DFT results

* diamond (C), (111) surface, 4.1 Å layer with hydrogen surface passivation: LDA (VWN) computed E_gap 3.09 eV; vs experiment: bulk C (diamond, Fd-3m): band gap = 5.48 eV (CVD)
* Y₂MgC₂ (112̄0) surface (No. 187), t_film = 7.5 Å: DFT-LDA (remark: doubtful: the gap is so narrow that the bands may be crossed or inverted) computed E_gap 0.10 eV
* AlCuO₂ (100) surface (No. 33), t_film = 7.8 Å: DFT (PBEsol) computed E_gap 1.30 eV
* α-cristobalite SiO₂ (No. 92): DFT-LDA computed E_gap 6.98 eV; vs experiment: SiO2 (amorphous, fused silica): band gap = 9.0 eV (298 K)
* NiSeS (No. 14): optB88-vdW computed E_gap 0.00 eV
* TiSSe (R3m), sheet, 2 layers: DFT-LDA computed E_gap 0.34 eV
* TaNaO₃ (No. 161): DFT (PBEsol) computed E_gap 2.62 eV; vs experiment: TaNaO3 (perovskite): band gap = 4.0 eV (undoped photocatalyst)
* ordered LiTa₀.₅Nb₀.₅S₃ (No. 146): DFT-LDA computed E_gap 0.72 eV
* CsPbBrCl2 (P4/mmm): DFT (PBEsol) computed E_gap 1.53 eV; vs experiment: CsPbBrCl2 (alloy, Pnma): band gap = 2.88 eV
* Cd₂MgCl₆ (No. 162), sheet, 3-layer slab: PBEsol+D3(BJ) computed E_gap 3.80 eV
* 2H-AlP (101̄0) surface, t_film = 13.5 Å: hybrid DFT (HSE06) computed E_gap 2.49 eV; vs experiment: bulk AlP (F-43m): band gap = 2.45 eV (300 K)
* ordered Al₀.₂₅Ga₀.₇₅N (010) surface (No. 8), t_film = 7.9 Å: HSEsol computed E_gap 3.21 eV; vs experiment: Al0.25Ga0.75N (alloy): optical gap = 4.2 eV (film, nanostructure, 10 K, approximate absorption edge, waveguide layer in GaN quantum dot heterostructure, photoluminescence excitation)
* InScSnSe₄ (No. 22): DFT (PBE) computed E_gap 0.00 eV
* CuLaOSe (100) surface (No. 129), t_film = 8.0 Å: HSE03 computed E_gap 2.27 eV; vs experiment: bulk CuLaOSe (ZrCuSiAs type, P4/nmm): band gap = 2.8 eV
* GaAs (110) surface, t_film = 16.1 Å: rev-vdW-DF2 computed E_gap 0.74 eV; vs experiment: bulk GaAs (cubic, F-43m): band gap = 1.35 eV
* Hf₂CN (100) surface (No. 12), t_film = 9.7 Å: DFT (PBE) computed E_gap 0.00 eV
* AlGa₂Li₃S₃O₃ (No. 1): DFT (PBEsol) computed E_gap 2.38 eV
* Mg₅CdO₆ (No. 146): HSE06@PBE computed E_gap 3.87 eV
* beta-Si3N4 (P63/m), (0001) surface, 5.8 Å film: DFT (PBEsol) computed E_gap 2.31 eV; vs experiment: bulk Si3N4 (amorphous): band gap = 5.0 eV (approximate value)
* In₅AlTeSe₃S₂, sheet: r²SCAN+D4 computed E_gap 1.92 eV
* PbI₂ (No. 64): HSE06@PBE computed E_gap 2.86 eV; vs experiment: PbI2 (hexagonal, P-3m1): band gap = 2.32 eV (298 K)
* ordered Sn₀.₅Ge₀.₅STe₀.₂₅Se₀.₇₅, sheet: revPBE+D3 computed E_gap 0.00 eV
* Cd₃Zn₂MgO₆ (No. 5): HSE06@PBE computed E_gap 1.81 eV
* VNbO₅ (No. 8): RPBE computed E_gap 1.72 eV